Computed values

| compound | space group | method | result | experiment |
|---|---|---|---|---|
| lead monoxide | Aem2 | r2SCAN meta-GGA | calculated min. direct gap 2.77 eV | PbO (P4/nmm): smallest direct gap = 2.84 eV (300 K, optical absorption) |
| Ta4RhIn2Bi8TlO28 | P1 | HSE06 hybrid DFT | calculated min. direct gap 3.24 eV; density ρ 8.86 g cm⁻³ | - |
| Y3AuO6 (yttrium gold oxide) | P-1 | HSE06 hybrid DFT | calculated min. direct gap 3.66 eV | - |
| TlV3O8 (thallium vanadium oxide) | P21/m | HSE06 hybrid DFT | calculated min. direct gap 2.62 eV | - |